First-principles data

According to DFT (r2SCAN), NaVN2 (Cmce) has an average volume per atom of 14.5 Å3/atom.

At the DFT (r2SCAN) level, KNp$_{2}$O$_{7}$ (Cmcm, No. 63) shows a theoretical direct band gap of 0.77 eV.

At the r2SCAN+rVV10 level, K$_{2}$Tl$_{3}$Mo$_{2}$I$_{11}$ (C2/m, No. 12) shows an average volume per atom of 42.0 Å3/atom.

At the DFT (PBE) level, CsMgVO$_{4}$ (P6$_{3}$, No. 173) shows a net magnetic moment μ of 0.00 μB per atom.

According to DFT (r2SCAN), NbCuSi$_{2}$ (P4/nmm, No. 129) has a bulk modulus K of 174 GPa.

At the DFT (r2SCAN) level, CaCdClF3 (R3m) shows an average volume per atom of 16.3 Å3/atom.

At the DFT (PBE) level, MgNi$_{2}$Ga (Fm-3m, No. 225) shows a bulk modulus K of 123 GPa.

According to DFT (r2SCAN), Ba$_{2}$CoNpO$_{6}$ (Fm-3m, No. 225) has a net magnetic moment μ of 0.40 μB per atom.

At the r2SCAN+D4 level, P$_{2}$O$_{2}$NH$_{7}$ (P1, No. 1) shows an average volume per atom of 11.4 Å3/atom.

At the DFT (r2SCAN) level, Li$_{6}$Mn$_{5}$O$_{8}$ (C2, No. 5) shows a heat of formation of -1.93 eV atom⁻¹.

At the r2SCAN+rVV10 level, K₂HgSnTe₄ (I-42m, #121) shows a density ρ of 5.58 g/cm^3 and an atomization energy per atom of 2.70 eV atom⁻¹.

According to DFT (r2SCAN), Be$_{2}$Ga$_{2}$Te$_{5}$ (C2, No. 5) has a density ρ of 5.30 g/cm^3, a decomposition energy (negative if stable) of 15 meV per atom and an atomization energy per atom of 3.16 eV atom⁻¹.

At the DFT (r2SCAN) level, Ag$_{3}$Ca$_{2}$F$_{13}$ (P-1, No. 2) (no spin) shows a density ρ of 3.98 g/cm^3 and an atomization energy per atom of 3.52 eV atom⁻¹.

According to DFT (PBE), CsCrF$_{3}$ (I4/mcm, No. 140) has a theoretical direct band gap of 1.68 eV.

According to r2SCAN+D3, H$_{6}$P$_{3}$O$_{5}$Cl$_{3}$ (P1, No. 1) has a heat of formation of -1.11 eV atom⁻¹.

According to r2SCAN+U, CrV3O6 (P1) (remark: the magnetic order is undecided) has a net magnetic moment μ of 0.00 μB per atom.

At the DFT (r2SCAN) level, SrNiPd4Sb3 (Amm2) (no spin) shows an average volume per atom of 20.5 Å3/atom.

According to r2SCAN+rVV10 fit to orders, GaCrTe$_{3}$ (R3m, No. 160) (transition: Néel) has a Weiss constant from a fit to ordered spin states of 391 K and a magnon band width W$_{mag}$ (fit to spin configurations) of 102 meV.

According to DFT (PBE), Ti5Ga (P-6m2) has an average volume per atom of 16.9 Å3/atom.

Experiment gives Tl3TaS4 (I-43m) a volume of 28.20 Å³/atom (diffraction). At the DFT (PBE) level, Tl$_{3}$TaS$_{4}$ (P6$_{3}$, No. 173) shows an average volume per atom of 39.0 Å3/atom.

According to DFT (r2SCAN), LaFeB$_{4}$ (Cmmm, No. 65) (no spin) has a density ρ of 6.18 g/cm^3, an atomization energy per atom of 5.91 eV atom⁻¹ and a total density of states (TDOS) at E$_{F}$ of 0.24 per eV per atom.

At the DFT (r2SCAN) level, ordered Na$_{1.5}$Li$_{0.5}$Bi (P321, No. 150) shows a density ρ of 5.00 g/cm^3, an atomization energy per atom of 2.05 eV atom⁻¹ and a total density of states (TDOS) at E$_{F}$ of 0.18 per eV per atom.

According to r2SCANh, Hf2SnO6 (P21/c) has a theoretical bandgap of 4.93 eV.

According to r2SCAN+U, Na2MnF5 (P4/m) has a heat of formation of -2.83 eV atom⁻¹.

According to DFT (r2SCAN), Na$_{3}$RhH$_{4}$ (Immm, No. 71) has a net magnetic moment μ of 0.00 μB per atom.

According to DFT (r2SCAN), Sr$_{2}$As$_{2}$O$_{3}$Se$_{2}$ (C2, No. 5) has a density ρ of 4.66 g/cm^3, a decomposition energy (negative if stable) of 69 meV per atom and an atomization energy per atom of 4.33 eV atom⁻¹.

According to DD-r2SCANH, MgSiF6 (P42nm) has a bandgap difference (lowest direct − fundamental, DD-r2SCANH) of 0.00 eV.

At the hybrid DFT (HSE06) level, ordered PdBr$_{0.5}$Cl$_{1.5}$ (P-1, No. 2) shows a theoretical bandgap of 2.13 eV.

At the r2SCAN+rVV10 level, Ba$_{3}$FeS$_{5}$ (I4/mcm, No. 140) shows a density ρ of 4.39 g/cm^3, a decomposition energy (negative if stable) of 35 meV per atom, an atomization energy per atom of 4.79 eV atom⁻¹ and a total density of states (TDOS) at E$_{F}$ of 0.54 per eV per atom.

At the r2SCAN0 level, HfGeF$_{6}$ (Fm-3m, No. 225) shows a theoretical bandgap of 7.28 eV.

At the r2SCAN+rVV10 level, MgRuSe$_{2}$ (P-3m1, No. 164) shows a heat of formation of -0.71 eV atom⁻¹.

At the DFT (r2SCAN) level, Hf3In (R3m) shows a modulus of elasticity in shear of 34 GPa and an E of 92 GPa.